DFT results

Task: estimate the HISS result for W2MoCo3 (Pmm2) (+1.2% biaxial strain in the (010) plane).
Answer: calculated band-gap energy 0.00 eV

Task: estimate the PET-MAD-S 1.6 (machine-learned potential) result for BaTi2O5 (Pnma) (+0.8% uniaxial strain along [010]).
Answer: ΔE vs. the undeformed cell 0.406 meV per atom and uniaxial stress (+ tensile, − compressive) 1.164 GPa

Q: What does GGA-PBEsol give for Sn3Ge3Se5Te (P4mm) (+0.8% biaxial strain in the (001) plane)?
A: The ΔE vs. the undeformed cell is 1.386 meV per atom and the average in-plane stress (tensile positive) is 1.226 GPa.

Task: estimate the MN12-L result for Pt2Ag (I4/mmm).
Answer: mean density of states in a window of roughly ±0.4 eV centred on E_F 0.970 states/eV per atom

Task: estimate the WC result for Pt5Au (Cmmm).
Answer: calculated band-gap energy 0.00 eV

Task: estimate the GGA-PBEsol result for Ni2Co4WMo (Cmmm) (+2.4% biaxial strain in the (010) plane).
Answer: mean density of states in a window of roughly ±0.2 eV centred on E_F 1.219 states/eV per atom, ΔE vs. the undeformed cell 13.50 meV per atom and average in-plane stress (tensile positive) 7.349 GPa

Task: estimate the r2SCAN+SOC result for A15 SnNb3 (Pm-3n) (-1% biaxial strain in the (110) plane).
Answer: calculated band-gap energy 0.00 eV
In the lab, unstrained SnNb3 (A15, Pm-3n) shows a band gap of 0 eV (a metal, no gap).

Task: estimate the HSE06 hybrid DFT result for BaZrPbO5 (C2/c) (-1% biaxial strain in the (100) plane).
Answer: cell volume per atom 16.5 Å^3/atom

Task: estimate the HSE06+BSE result for C (C2/m) (+0.5% uniaxial strain along [100]).
Answer: exciton binding energy (lowest direct state) 0.352 eV and n(589 nm) with excitonic effects 2.458
Experiment gives unstrained C (4-coordinated C) a refractive index of 2.42 (at 589 nm). Experiment gives unstrained C (Fd-3m) an exciton binding of 0.08 eV.

Task: estimate the HSE06 hybrid DFT result for Si3C2Sn (P3m1) (at 8 GPa).
Answer: cell volume per atom 14.3 Å^3/atom

Task: estimate the PBEsol+SOC result for InCu3 (Fm-3m).
Answer: formation enthalpy 0.03 eV per atom

Q: What does SOGGA give for Ga3In2NSb4 (R3m)?
A: The formation enthalpy is 0.19 eV per atom.

Q: What does SevenNet-0 (machine-learned potential) give for VCaF5 (Immm) (remark: not the ground state)?
A: The G_Hill is 28.75 GPa, the Young's modulus E in the Hill approximation is 75.72 GPa, the Γ-point frequency of the computational cell's topmost phonon branch is 613.2 cm⁻¹, the Poisson's ratio from the Hill-averaged bulk and shear moduli is 0.317, the polycrystalline longitudinal sound velocity is 6.165 km/s and the transverse sound velocity v_t of the polycrystalline aggregate is 3.192 km/s.

Q: What does PBEsol+DMFT give for CsRbRuCl4Br2 (I-4m2)?
A: The maximum long-time d-shell magnetic moment in the paramagnetic phase is 1.728 μ_B and the largest instantaneous d-shell magnetic moment is 2.118 μ_B.

Q: What does TASK give for KBaHgSb (P-43m)?
A: The calculated E_g^dir is 1.873 eV.

Q: What does r2SCAN meta-GGA give for AgSc2CSn (P4/mmm)?
A: The formation enthalpy is -0.41 eV per atom.